## Ga4SiO8 (C2/m, #12), at 1.5 GPa
r²SCAN results
unit cell dimension a: 12.26 Å
lattice constant b: 2.946 Å
lattice parameter c: 9.312 Å
calculated density: 5.323 g/cm³
nearest-neighbor distance averaged over all atoms: 1.820 Å
mean distance between the Ga site and its first-shell neighbors: 1.924 Å

## AlGa2P2As (P3m1, #156), -1.2% biaxial strain in the (0001) plane
GGA-PBE results
electron band mass: 0.37 mₑ

## SnTiSr2O6 (P4/mbm, #127)
optB88-vdW results
average volume per atom: 12.8 Å³/atom

## manganese(II) sulfide (P63/mmc, #194), -1.6% uniaxial strain along [11-20]
GGA-PBE results
remark: doubtful
density of states within about 0.2 eV of the Fermi energy: 0.101 states/eV per atom

## VTaO5 (Pmm2, #25)
LDA results
heat of formation: -2.85 eV atom⁻¹

## TiHfPb2O6 (Pmm2, #25)
r2SCAN+rVV10 results
calculated lowest direct band-gap energy E_dir: 2.733 eV

## Fe2NbZr (Amm2, #38)
rSCAN results
remark: doubtful: it includes the strain energy of another functional's geometry
heat of formation: 0.23 eV atom⁻¹

## Ag3AsSe3 (R3c), +1.5% biaxial strain in the (0001) plane
GGA-PBEsol results
unit cell dimension a: 11.51 Å
lattice parameter c: 8.199 Å
calculated density: 6.734 g/cm³
nearest-neighbor distance averaged over all atoms: 2.505 Å
distance from arsenic to the closest atom in its first coordination shell: 2.460 Å
longest center-to-vertex distance in the As coordination polyhedron: 2.460 Å
measured: unstrained Ag3AsSe3 (R3c): a = 11.299, c = 8.759 Å (diffraction)

## VTaN2 (P-6m2, #187), -2.4% biaxial strain in the (10-10) plane
WC results
density of states within about 0.2 eV of the Fermi energy: 0.108 states/eV per atom

## tetragonal germania
GGA-PBEsol results
remark: without LO-TO splitting
highest Γ-point phonon frequency: 817 1/cm
measured: highest zone-centre phonon = 870 cm⁻¹ (rutile, B2g Raman)

## SnRuSr2O6 (I4/m, #87), at 10 GPa
GGA-PBEsol results
density of states within about 0.2 eV of the Fermi energy: 0.491 states/eV per atom
spin polarisation of the electronic states near the Fermi level: -99.29 %
highest spin magnetic moment among all atomic sites: 1.026 μ_B

## WMo2 (Fmmm), -2% biaxial strain in the (100) plane
CHGNet 0.3.0 (machine-learned potential) results
average volume per atom: 15.9 Å³/atom